First-principles data

compound  space group  case  functional  cell volume per atom [Å^3/atom]  measured
PbNi2Br6  P-31m  -  optB88-vdW+U  28.3  -
orthorhombic Mg3TeSe2  No. 71  -2% (010) biaxial strain  DFT-PBEsol  21.4  -
trigonal ordered ZnS0.625Se0.25Te0.125  No. 156  -  Stillinger-Weber (force field)  21.9  -
tetragonal Li2ZnGeSe4  No. 121  -  DFT-HSE06  23.1  Li2ZnGeSe4 (Pc): volume 23.15 Å³/atom (296 K, diffraction)
Xe  Fm-3m  -  HSE06+D3  72.0  -
monoclinic ordered NiZr0.5Ti0.5  No. 12  at 5 gigapascals  MACE-MPA-0 (machine-learned potential)  14.8  -
RuNiSi  P4/nmm  -  DFT-r2SCAN  12.2  -
tetragonal Sr2RuS4  No. 139  -  MACE-MPA-0 (machine-learned potential)  23.7  -
trigonal ordered ZrPtSe2.5Te1.5  No. 156  +1.2% (0001) biaxial strain  r²SCAN+D3(BJ)  25.3  -
orthorhombic Hf3Zr2TiAu6  No. 35  -  DFT-HSE06  19.1  -
Zr3PbC  Cmcm  -  PET-OMat-S (machine-learned potential)  19.6  -
cubic perovskite CsMgF3  -  starting from the Pm-3m structure  DFT-HSE06  14.9  -